PtAg3 (space group Pm-3m, No. 221), under biaxial strain of +2.25% in the (001) plane, other dimensions fixed / EAM (force field) / energy relative to the unstrained cell: 13.20 meV/atom / mean in-plane stress, positive in tension: 5.383 GPa
SrPbF4 (space group P4/nmm) / r2SCAN+D3(BJ) (remark: doubtful) / lattice constant a: 4.451 Å / lattice constant c: 9.632 Å
cubic perovskite PbSnO3 / GW (G₀W₀@PBE) / computed band gap: 2.70 eV [experiment: PbSnO3 (Fd-3m): band gap 2.8 eV (powder, UV-vis diffuse reflectance)]
InAlO3 (space group R3m, No. 160), biaxial ε∥ = -0.75%, (10-10) plane / MACE-MPA-0 (machine-learned potential) / volume: 11.1 Å³ per atom